## Sn2HfF8 (C2/m)
DD-r2SCANH+SOC results
calculated smallest direct gap: 6.844 eV

## rhombohedral CaHfO3 (R-3, No. 148)
hybrid DFT (HSE06) results
calculated smallest direct gap: 6.746 eV

## BeSiAs2 (Pna21)
DFT (r2SCAN) results
calculated smallest direct gap: 1.445 eV

## orthorhombic Cd5SeTe4 (Imm2, No. 44)
hybrid DFT (HSE06) results
calculated smallest direct gap: 1.388 eV
observed: Cd5SeTe4 (alloy, F-43m): band gap 1.43 eV (photoluminescence)

## In2AlP2As (P3m1), -4.5% biaxial strain in the (0001) plane, other dimensions held
M06 results
calculated smallest direct gap: 2.544 eV

## orthorhombic GaAl2Sb3 (Cmc2_1, No. 36)
LMBJ results
calculated smallest direct gap: 1.165 eV

## trigonal AlBP2 (P3m1, No. 156), at p = 10 GPa
hybrid DFT (HSE06) results
calculated smallest direct gap: 2.370 eV

## Al4Sn2TeS (I-4)
MN15 results
calculated smallest direct gap: 2.657 eV

## tetragonal Zn2SiO4 (I-42m, No. 121), -0.5% axial strain in the [001] direction
DFT-LDA results
calculated smallest direct gap: 3.578 eV
observed: unstrained Zn2SiO4 (willemite, R-3): band gap 5.4 eV

## monoclinic KSnFI2 (P2_1/m, No. 11), +3% isotropic strain within the (001) plane
GW (G₀W₀@r2SCAN) results
calculated smallest direct gap: 3.883 eV

## orthorhombic KBa2BiO5 (Immm, No. 71), -1% isotropic strain within the (010) plane
MN12-SX results
calculated smallest direct gap: 3.159 eV

## rhombohedral Li2NaInCl6 (R3, No. 146), -2.4% isotropic strain within the (10-10) plane
evGW@r2SCAN results
calculated smallest direct gap: 7.316 eV